orthorhombic ordered Ge0.5Si0.5O2 [Cmmm] / PBEsol / mean atomic volume 8.6 Å^3/atom
orthorhombic Ba2SnBi2 [Immm] / PBEsol / mean atomic volume 36.7 Å^3/atom
monoclinic Si6CGe5 [C2] / r²SCAN / mean atomic volume 19.0 Å^3/atom
orthorhombic GaAlNAs [Pmn2_1] / r²SCAN / mean atomic volume 15.6 Å^3/atom
Ag2Zn3Ga2 [C2/m] / r²SCAN / mean atomic volume 16.1 Å^3/atom
AgSn4 [P4/nbm] / r²SCAN / mean atomic volume 25.9 Å^3/atom
montroydite (mercuric oxide) / r2SCAN+D3(BJ) / mean atomic volume 16.2 Å^3/atom [expt.: volume = 16.07 Å³/atom (diffraction)]
monoclinic ordered Sn0.5Ge0.5Sb2Te4 [Pm] / rVV10 / mean atomic volume 33.6 Å^3/atom
rock-salt magnesium selenide / r²SCAN / mean atomic volume 20.4 Å^3/atom
hexagonal barium iridate [P6_3mc] / r²SCAN / mean atomic volume 14.7 Å^3/atom [expt.: BaIrO3 (Pm-3m): volume = 13.79 Å³/atom (diffraction)]
rhombohedral V6GaN [R-3] / r²SCAN / mean atomic volume 12.6 Å^3/atom
tetragonal Cs2PdH4 [P4_2/mnm] / PBEsol / mean atomic volume 23.2 Å^3/atom
monoclinic Ni7Li4Cu [Pm] / PBEsol / mean atomic volume 10.9 Å^3/atom
rhombohedral ordered GeS0.4Se0.4Te0.2 [R3m] / r²SCAN / mean atomic volume 23.5 Å^3/atom
orthorhombic Ba2Sr2PdAu3 [Pmm2] / PBEsol / mean atomic volume 29.6 Å^3/atom
orthorhombic ordered Sc4Se0.5S2.5 [Immm] / r²SCAN / mean atomic volume 19.6 Å^3/atom